{"compound": "Mg4H7F", "space_group": "Amm2, orthorhombic", "system": "under uniaxial strain of -1.5% in the [010] direction, other dimensions fixed", "method": "rSCAN", "computed minimum direct band gap [eV]": 5.344}
{"compound": "beta-zirconium nitride iodide", "system": "-1.5% biaxial (0001) strain at constant perpendicular cell length", "method": "PBE+D3(BJ)", "computed minimum direct band gap [eV]": 1.700}
{"compound": "HfSn3O8", "space_group": "Pmmm, orthorhombic", "method": "MS2", "computed minimum direct band gap [eV]": 1.303}
{"compound": "rhombohedral LAO", "space_group": "R-3c, rhombohedral", "system": "uniaxial strain ε = +3% along [0001]", "method": "GGA-PBE", "computed minimum direct band gap [eV]": 3.999, "observed": "unstrained LaAlO3 (perovskite, R-3c): band gap = 5.6 eV"}
{"compound": "HfPtS4", "space_group": "P2/m, monoclinic", "system": "(100) biaxial strain, ε = +1%", "method": "PBE0@PBE", "computed minimum direct band gap [eV]": 2.461}
{"compound": "CdZn3S3Se", "space_group": "P3m1", "system": "+4.5% biaxial strain in the (0001) plane", "method": "PBE0@PBE", "computed minimum direct band gap [eV]": 3.076}
{"compound": "Zn2SSe", "space_group": "P3m1", "system": "+2% biaxial strain in the (0001) plane", "method": "r2SCAN meta-GGA", "computed minimum direct band gap [eV]": 2.045}
{"compound": "ZnPb3O4", "space_group": "P4mm, tetragonal", "method": "HSE06@PBE", "computed minimum direct band gap [eV]": 2.784}
{"compound": "MoTe2 (molybdenum ditelluride)", "system": "freestanding sheet, uniaxial strain of +2.4% parallel to the shortest primitive vector", "method": "DFT-LDA", "computed minimum direct band gap [eV]": 1.130}
{"compound": "anti-CdCl2-type caesium oxide", "method": "r2SCAN meta-GGA", "computed minimum direct band gap [eV]": 1.835, "observed": "smallest direct gap = 2.2 eV (powder, 4.2 K, optical absorption)"}
{"compound": "beta-silicon carbide", "system": "under uniaxial strain of +2% in the [001] direction, other dimensions fixed", "method": "GLLB-SC", "computed minimum direct band gap [eV]": 5.533, "observed": "unstrained SiC (3C, F-43m): smallest direct gap = 6.0 eV (298 K)"}
{"compound": "Zn4WO7", "space_group": "F-43m, cubic", "system": "+2% biaxial (111) strain at constant perpendicular cell length", "method": "HSE06@PBE", "computed minimum direct band gap [eV]": 4.562}